Simulation summary

| compound | space group | theory | remark | ΔE_f [eV/atom] | measured |
|---|---|---|---|---|---|
| Re3B | Cmcm | MS2 | - | -0.2 | - |
| RbBa2P5O15 | Pc | revTPSS | - | -2.5 | - |
| rock-salt CaS | - | MACE-MPA-0 (a learned potential that was trained on PBE), at its own relaxed structure and not DFT's | - | -2.2 | formation enthalpy = -480 kJ/mol, or -2.5 eV/atom (298 K) |
| zinc-blende AlAs | - | HSE06 hybrid DFT | - | -0.6 | formation enthalpy = -27 kcal/mol |
| gamma'-MoC | - | HSE06 hybrid DFT | - | 0.1 | MoC (phase not stated): formation enthalpy = -8.368 kJ/mol, or -0.04336 eV/atom (298 K) |
| orthorhombic K3SbS4 | - | rVV10 | - | -1.0 | - |
| C15 CaAl2 | Fd-3m | r2SCAN+D4 | - | -0.3 | formation enthalpy = -100 kJ/mol, or -0.346 eV/atom |
| Ti2AlN | P63/mmc | rev-vdW-DF2 | - | -1.3 | - |
| TaCl4 | C2/m | r2SCAN, corrected for spin-orbit coupling | - | -1.6 | formation enthalpy = -705 kJ/mol (monoclinic, 298 K) |
| tetragonal BaMoO4 | - | PET-MAD (a learned potential that was trained on r2SCAN), at its own relaxed structure and not DFT's | - | -2.8 | formation enthalpy = -373.8 kcal/mol (298 K) |
| BaZnOS | Cmcm | DFT (PBE) | - | -1.8 | - |
| HoRh2 | Fd-3m | revTPSS | - | -0.7 | - |
| half-Heusler MnNiSb | F-43m | r2SCAN+D3 | - | -0.4 | - |
| CsCl-type TmAu | - | r2SCANh | - | -1.0 | - |
| B2 RuGa | Pm-3m | vdW-DF2 | - | -0.1 | formation enthalpy = -70.8 kJ/mol (give or take 0.024, by direct synthesis calorimetry) |
| α-MnSO4 | - | BEEF-vdW, with its ensemble's spread | - | -1.5 | formation enthalpy = -1065.2 kJ/mol (orthorhombic) |
| defect chalcopyrite HgGa2S4 | - | DFT (PBE) | - | -0.5 | - |
| Ru3Sn7 | Im-3m | r2SCAN meta-GGA | - | -0.2 | - |
| AlB2-type MnB2 | P6/mmm | r2SCANh | - | -0.3 | formation enthalpy = -94.14 kJ/mol (298 K) |
| Zr5Ge3 | P63/mcm | r2SCAN+D3 | - | -0.9 | - |
| rock-salt EuS | - | BLYP | - | -2.2 | formation enthalpy = -443.5 kJ/mol, or -2.298 eV/atom (rock-salt, 298 K) |
| Rb3Ta2AsS11 | Cc | revTPSS | - | -0.9 | - |
| Mn3Al2Si3O12 | Ia-3d | HSEsol | - | -2.8 | formation enthalpy = -5695 kJ/mol (polycrystal) |
| Pb5Ge3O11 | P3 | HSEsol | - | -1.5 | - |
| FeGa3 | P4_2/mnm | DFT-LDA | - | -0.3 | formation enthalpy = -99.2 kJ/mol, or -0.257 eV/atom (powder, 298 K, direct synthesis calorimetry) |
| tetragonal KCuF3 | I4/mcm | LAK | - | -2.6 | - |
| Co2FeGa | Fm-3m | MACE-MPA-0 (a learned potential that was trained on PBE), at its own relaxed structure and not DFT's | - | -0.2 | formation enthalpy = -103 kJ/mol (give or take 0.027, at 298 K, by direct synthesis calorimetry) |
| 1T-PtS2 | P-3m1 | HSE06 hybrid DFT | it relaxed far from the starting structure | -0.4 | formation enthalpy = -26 kcal/mol, or -0.376 eV/atom (298 K) |
| SbAs | R3m | HSE06 hybrid DFT | - | 0.0 | - |
| KPb2Cl5 | P2_1/c | r2SCAN0 | it relaxed far from the starting structure | -1.6 | - |
| ZrTe3O8 | Ia-3 | r2SCAN0 | - | -1.7 | - |
| Ba3Dy2P4S16 | Pbcn | HSE06+D3 | - | -1.4 | - |